{"formula": "ordered ZnGeAs0.5P1.5", "sg": "C2, no. 5", "xc": "HSE06 with spin-orbit coupling where it matters, at 300 K", "m*_DOS,h (HSE06) [m_0]": 0.43}
{"formula": "Bi2Tl2Y5", "sg": "Cmce, no. 64", "xc": "r²SCAN+rVV10", "remark": "the magnetic order is undecided", "highest magnetic moment on any atom [Bohr magnetons]": 0.13, "saturation magnetization [T]": 0.04, "Fermi-level spin polarization magnitude [%]": 78}
{"formula": "SnBrCl", "sg": "Pnma, no. 62", "case": "Ag at an interstitial site (Ag_i)", "xc": "the study of a defect in DD-RSH-CAM (with r²SCAN+rVV10's lattice and size correction)", "DD-RSH-CAM donor transition level below the conduction band minimum [eV]": 1.07, "defect acceptor level above the VBM (DD-RSH-CAM) [eV]": 2.86, "DD-RSH-CAM energy separation between the deepest defect level and the nearer of the VBM and CBM [eV]": 1.07}
{"formula": "LiCa2FeN2", "sg": "P42/mnm", "xc": "r2SCAN", "G [GPa]": 44, "Young's modulus [GPa]": 111}
{"formula": "RhZnNa2O4", "sg": "P2/c, no. 13", "xc": "HSE06", "calculated bandgap energy [eV]": 1.69}
{"formula": "GeAsTe3", "sg": "R-3, no. 148", "xc": "r²SCAN+rVV10", "ρ_calc [g/cm3]": 5.85, "energy relative to competing phases [meV atom⁻¹]": 10, "cohesive energy (E_coh) [eV per atom]": 2.95}
{"formula": "ordered GaSb0.5P0.5", "sg": "I-42d, no. 122", "xc": "HSE06", "ΔHf [eV per atom]": -0.35}
{"formula": "Dy2AsSe(102) slab", "sg": "Pmmn, no. 59", "xc": "r²SCAN+rVV10", "surface energy [J m⁻²]": 0.87}
{"formula": "Bi5Sm3O12", "sg": "P1, no. 1", "xc": "the study of doping limits (r²SCAN, against HSE06's band edges)", "n-type doping limit below the CBM [eV]": 1.87, "p-type doping limit above the VBM [eV]": 0.80}
{"formula": "InCuNi2", "sg": "I4/mmm, no. 139", "xc": "r2SCAN", "magnetic moment per atom [μB/atom]": 0.00}
{"formula": "Ba3Si2As4(001) slab", "sg": "C2/c, no. 15", "xc": "band alignment in G0W0 (on r²SCAN's bands)", "E_vac − E_VBM (G0W0, lowest-energy surface) [eV]": 4.56, "E_vac − E_CBM (G0W0, most stable face) [eV]": 2.99}
{"formula": "Ta2Ca3O8(211) slab", "sg": "I41/a, no. 88", "xc": "r2SCAN", "surface energy [J m⁻²]": 1.01}
{"formula": "Mg2HgSe3", "sg": "Cc", "xc": "G0W0 with spin-orbit coupling", "calculated bandgap energy [eV]": 2.55}
{"formula": "hexagonal ZrO", "sg": "P-62m, no. 189", "case": "element: O, hole: whole", "xc": "r²SCAN, with a whole hole", "O K-edge energy at the first inflection point (full core hole) [eV]": 532.5, "position of the lowest-energy peak in the oxygen K-edge X-ray absorption spectrum calculated with a full 1s core hole [eV]": 533.9, "O K-edge XANES first-peak cross section (full core hole) [Mb]": 1.271, "energy of the strongest O K-edge peak (full core hole) [eV]": 533.9}
{"formula": "In2TeSe2", "sg": "I41md", "case": "carriers: electrons", "xc": "HSE06 with spin-orbit coupling where it matters, at 300 K", "electron density-of-states effective mass (HSE06) [m_0]": 0.20}
{"formula": "C6O3N6", "sg": "P21, no. 4", "xc": "r²SCAN+rVV10", "magnetic moment per atom [μB/atom]": 0.00}
{"formula": "ZnNa2O2(10-2) slab", "sg": "P21/c, no. 14", "xc": "r2SCAN", "surface energy [J m⁻²]": 0.70}
{"formula": "Ba3LaO4", "sg": "C2/m", "case": "(100) surface", "xc": "r2SCAN", "work function [eV]": 2.72}
{"formula": "CuCsTe3", "sg": "C2/c, no. 15", "xc": "HSE06", "magnetic moment per atom [μB/atom]": 0.00}
{"formula": "SrMg2As2", "sg": "P-3m1", "xc": "r2SCAN", "ΔHf [eV per atom]": -1.16}
{"formula": "P4O6", "sg": "P21/m, no. 11", "xc": "HSE06+D3", "calculated bandgap energy [eV]": 4.84}
{"formula": "Cd2TeS", "sg": "I-42d", "xc": "r²SCAN+rVV10", "K0 [GPa]": 52}
{"formula": "In5KS7", "sg": "P21/m, no. 11", "xc": "r2SCAN", "ρ_calc [g/cm3]": 4.53, "energy relative to competing phases [meV atom⁻¹]": -15, "cohesive energy (E_coh) [eV per atom]": 3.47}
{"formula": "ordered Mg0.5Cd0.5Br2", "sg": "I-4, no. 82", "xc": "a hybrid's calculation of manganese's light (HSE06 ΔSCF on r²SCAN+U's structure, scaled to measurement)", "Mn²⁺ photoluminescence (PL) energy [eV]": 2.189}
{"formula": "Sc3Zn3N", "sg": "Fd-3m", "xc": "r2SCAN", "atomic volume [Å³ per atom]": 15.4}
{"formula": "Zn2Ti4O", "sg": "C2/m, no. 12", "xc": "PBEsol", "magnetic moment per atom [μB/atom]": 0.00}
{"formula": "ordered W0.875Mo0.125", "sg": "R-3m, no. 166", "case": "Sc in dilute solid solution", "xc": "r2SCAN", "E_sol(Sc) [eV]": 0.23, "Sc solution enthalpy at saturation [eV]": 0.23, "relaxation volume of the Sc solute [Å3]": 2.8}
{"formula": "TaMnIr2", "sg": "P4/mmm", "xc": "r2SCAN", "calculated bandgap energy [eV]": 0.00}
{"formula": "Ga3Ti2(121) slab", "sg": "P4/m, no. 83", "xc": "r2SCAN", "surface energy [J m⁻²]": 1.50}
{"formula": "GaPd2Y(101) slab", "sg": "Pnma, no. 62", "xc": "RPBE", "remark": "on (101), S next to Y, H to Pd", "RPBE activation energy for H2S* dissociation [eV]": 0.03, "DFT-RPBE transition state energy for dissociative chemisorption of H2S [eV]": -0.501}
{"formula": "CdHg2SeS2", "sg": "I-4m2, no. 119", "xc": "r²SCAN+rVV10", "ρ_calc [g/cm3]": 6.86, "energy relative to competing phases [meV atom⁻¹]": 30, "cohesive energy (E_coh) [eV per atom]": 2.34}
{"formula": "IrMnZr(103) slab", "sg": "Imma, no. 74", "xc": "r2SCAN", "work function [eV]": 4.06}